| Formula | Symmetry | System | Method | Remark | Result | lab value |
|---|---|---|---|---|---|---|
| Ag2AuTeSe3Br | Cm | - | PET-OMat-S (machine-learned potential) | - | average volume per atom 29.2 A^3/atom | - |
| Al3VW2 | P4/mmm | on the lattice of Ta3W2V | PBEsol | - | magnetic moment per atom 0.31 μ_B/atom | - |
| LaO6Sr2Ta | C2/m | - | r2SCAN | - | average volume per atom 15.2 A^3/atom | - |
| AuO2Rh | R-3m | - | r2SCAN | doubtful: two programs disagree under PBEsol | calculated minimum direct energy gap 1.458 eV | - |
| HfNi3Zr2 | P4/mmm | - | SevenNet-l3i5 (machine-learned potential) | - | max. Γ phonon freq. (computed cell) 197.9 cm^-1 | - |
| Al4YZr | F-43m | - | PBEsol | - | average DOS within approximately ±0.2 eV of the Fermi level 0.371 states/eV per atom | - |
| AlSiTe3 | C2/m | - | r2SCAN+SOC | doubtful: it includes the strain energy of another functional's geometry | E_form -0.32 eV/atom | - |
| ClNSr2 | R-3m | on the lattice of Ba2NCl | AM05 | - | calculated E_gap 1.51 eV | - |
| O4PbSr2 | Cmce | - | B3LYP | - | calculated E_gap 2.96 eV | O4PbSr2 (Pbam): optical gap 1.75 eV (roughly, at room temperature, by diffuse reflectance, on a powder) |
| PbTi5 | Cmmm | - | PBEsol | - | min. optical phonon freq. at Γ (imag. as negative) 111.2 cm^-1 | - |
| SnGe5N8 | Pm | - | r2SCAN+D3(BJ)-ATM | doubtful | harmonic mean of the directional hole effective masses 5.262 m₀ | - |
| Ba4N2HI | R-3m | +2.25% uniaxial strain along [0001] | AM05 | - | average volume per atom 27.9 A^3/atom | - |
| BaTaNO2 | P4mm | - | HSE06 | - | E_form -2.47 eV/atom | - |
| Ca2F6Mg | I4/mmm | - | HSE06+BSE | - | binding energy E_bind of the lowest momentum-direct exciton 1.321 eV; lowest bright exciton energy 7.515 eV; refractive index at 589 nm including excitonic effects 1.528 | - |
| PbPt2SiTi2 | R3m | - | PET-OMat-S (machine-learned potential) | - | GH 55.04 GPa; Hill Young's modulus EH 145.7 GPa; C11 214.0 GPa; C12 102.5 GPa; C13 95.88 GPa; C33 223.8 GPa | - |
| NTi2Zn | P6_3/mmc | - | AM05 | - | min. optical phonon freq. at Γ (imag. as negative) 81.23 cm^-1 | - |
| AlIn2Sc | P4/mmm | on the lattice of YIn2Al | r2SCAN | doubtful | average vF 5.983 10⁵ m/s | - |
| Cu2NiSc3 | Cmmm | +3% biaxial strain in the (001) plane, other dimensions held | PET-OMat-S (machine-learned potential) | - | strain energy per atom 17.89 meV/atom; half-trace of the in-plane stress tensor (compression negative) 5.411 GPa | - |
| half-Heusler FeSbTa | - | +0.8% biaxial strain in the (111) plane | r2SCAN | - | lattice constant a 5.934 angstrom; density 11.40 g/cm^3; mean NN distance 2.545 angstrom; shortest Fe nearest-neighbour distance 2.539 angstrom; longest center-to-vertex distance in the Fe coordination polyhedron 2.580 angstrom; (111) out-of-plane strain -0.698 % | unstrained FeSbTa (cubic half-Heusler, F-43m): a = 5.938 Å (ceramic, powder XRD) |
| Zn2Ga3AlO8 | R-3m | -3% biaxial strain in the (0001) plane | HSE06 | - | calculated minimum direct energy gap 5.069 eV | - |
| TiSi2C3 | Pmm2 | - | LDA | doubtful: it includes the strain energy of another functional's geometry | E_form -0.08 eV/atom | - |
| CaNPt | P4_2/mmc | - | PET-MAD-S 1.6 (machine-learned potential) | - | GH 45.09 GPa; Hill Young's modulus EH 119.0 GPa; C11 340.7 GPa; C12 91.77 GPa; C13 50.84 GPa; C33 101.1 GPa | - |
| In5AlAs2Sb4 | P3m1 | +1% biaxial strain in the (0001) plane | MACE-MPA-0 (machine-learned potential) | - | average volume per atom 33.2 A^3/atom | - |
| Cd3Mg2Se3Te3Zn | Cm | - | HSE06 | - | calculated minimum direct energy gap 1.516 eV | - |
| Br2Cl4HfRb2 | I4/m | - | DD-RSH-CAM | - | calculated E_gap 7.09 eV | - |
| ErIrSi3 | I4mm | - | SevenNet-0 (machine-learned potential) | - | min. optical phonon freq. at Γ (imag. as negative) 71.44 cm^-1 | - |
| AgAl3As2Te2 | P-4m2 | - | HSE06 | - | calculated minimum direct energy gap 1.699 eV | - |
| AlGaSSe | P3m1 | - | rVV10 | - | average volume per atom 23.9 A^3/atom | - |
| Al2As3Ga | R3 | - | PBEsol | - | max. Γ phonon freq. (computed cell) 353.9 cm^-1 | - |
| Au8ScTa | P4/m | - | PBEsol | - | E_form -0.33 eV/atom | - |
| Pd3PtSn4 | Pm | - | r2SCAN | - | min. optical phonon freq. at Γ (imag. as negative) 59.75 cm^-1 | - |
| CsS2Sc | P6_3/mmc | at 3 GPa | r2SCAN+D3(BJ)-ATM | - | total (electronic + ionic) dielectric constant 12.4 | - |